According to r²SCAN+rVV10, against HSE06's band edges, a hydrogen interstitial defect (Hᵢ) in BiNaKRbTe₃ (space group P2₁3) has a defect's donor level, below the conduction-band bottom of 0.96 eV, a defect's acceptor level, above the valence-band top of 1.38 eV and a defect's deepest level, from the nearer band edge of 0.96 eV. According to r²SCAN+rVV10, Ta₃₇Se₃₀ (space group Pm) has a density of 11.09 g/cm³, an energy above competing phases of 33 meV/atom and a cohesive energy of 6.47 eV/atom. At the r²SCAN+U level, thortveitite-type Mn2P2O7 (space group C2/m) shows a largest atomic moment of 4.26 μB, a magnetisation of 0.00 T and a lead of parallel spins over the best other order of -3 meV per magnetic atom. At the r2SCAN level, Al₃Co₄Y₄Lu (space group Pmc2₁) shows a net moment of 0.00 μB per atom. At the r²SCAN+U level, Mn₂CaO₄ (space group P-6) shows a largest atomic moment of 3.36 μB, a magnetisation of 0.00 T and a lead of parallel spins over the best other order of -37 meV per magnetic atom. As measured, Mn2CaO4 (orthorhombic, Pbcm) has an ordered moment of 3.6 μB (for Mn, 4.2 K). At the r2SCAN level, Ti₅Si₃C(10-10) surface (space group P6₃/mcm) shows a surface energy of 2.14 J/m². At the r2SCAN level, a neutral O vacancy in MgSc4Al6O16 (space group C2) shows a change of the net moment by a vacancy of 0.00 μB. According to HSE06, AlInO₃ (space group P6₃mc) has a computed least direct gap of 4.27 eV and a computed band gap with spin-orbit coupling of 3.98 eV. According to r2SCAN, CuSr₃Ba₃Sb₂(11-20) surface (space group P-62m) has a surface energy of 0.47 J/m². According to r2SCAN, L12 yttrium trialuminide (space group Pm-3m) has an energy of formation of -0.45 eV per atom. Measurements on YAl3 (P63/mmc) find a formation enthalpy of -186 kJ/mol (give or take 0.019, at 298 K, by high-temperature Calvet calorimetry). According to r2SCAN, Zr₂Sr₄GeSiO₁₂(10-14) surface (space group R-3) has a surface energy of 1.27 J/m². According to PBEsol, SrMgCdP2 (space group C2/m) has a volume of 22.9 Å³ per atom. At the r2SCAN level, Co₃Th₃Sb₄ (space group I-43d) shows a largest atomic moment of 1.08 μB, a magnetisation of 0.16 T, a size of the spin polarisation at Fermi level of 100 % and a lead of parallel spins over the best other order of 22 meV per magnetic atom. According to r²SCAN+rVV10, In7SiCAs7S32 (space group P1) has a net moment of 0.00 μB per atom. At the r²SCAN+rVV10 level, Na2ZnH2Te (space group Pmmn) shows an energy of formation of -0.53 eV per atom. According to r2SCAN, Mo₆HfK₈O₂₄ (space group P2₁/c) has a net moment of 0.00 μB per atom. According to r2SCAN, Sn₂Hf₁₁N₁₀ (space group P-6m2) has a density of 12.91 g/cm³, an energy above competing phases of 56 meV/atom, a cohesive energy of 7.05 eV/atom and a states at Fermi level of 0.31 per eV per atom. At the r2SCAN level, Al₄GaN₅ (space group Cmc2₁) shows a volume of 10.6 Å³ per atom. According to r²SCAN+D4, the (001) surface of beta′-As2Te3 (space group P21/m) has an ionization potential of 4.96 eV. According to r²SCAN+rVV10, the (211) surface of BaY2Te4 (space group I-42d) has a surface energy of 0.58 J/m². At the r2SCAN level, Mg₂CaLi₄Si₂N₆(011) surface (space group P-1) shows a surface energy of 1.11 J/m². According to r2SCAN, a neutral vacancy on the titanium sublattice (V_Ti) in Ti₁₂O₂₅ (space group C2/m) has a change of the net moment by a vacancy of 2 μB. At the r2SCAN level, ZnTa₂TiC₂(10-10) surface (space group P6₃/mmc) shows a work function of 4.06 eV. At the r2SCAN level, AlInSe₃ (space group Cc) shows a shear modulus of 17 GPa and a Young's modulus of 43 GPa. According to DD-RSH-CAM with spin-orbit coupling, Na₂Ge₂Se₅ (space group Pna2₁) has a computed band gap of 2.97 eV. According to r2SCAN, Zr₁₃Hf₂₅Bi₂Ge₁₂O₁₀₄ (space group I-4) has a volume of 11.0 Å³ per atom. According to r2SCAN, Ta₂MgC₃(10-1) surface (space group C2/m) has a work function of 4.27 eV. According to r2SCAN, Fe₃B₄ (space group Immm) has a net moment of 0.00 μB per atom. At the r2SCAN level, GaInS₃(10-10) surface (space group P6₁) shows a surface energy of 0.47 J/m². At the r²SCAN+U level, InMn₂SbO₆ (space group P-1) shows an energy above competing phases of -17 meV/atom. According to r2SCAN, AlPt₈(31-2) surface (space group C2/m) has a work function of 5.53 eV. At the rev-vdW-DF2 level, PtSeCl (space group P2/c) (ISPIN = 1) shows a density of 7.41 g/cm³.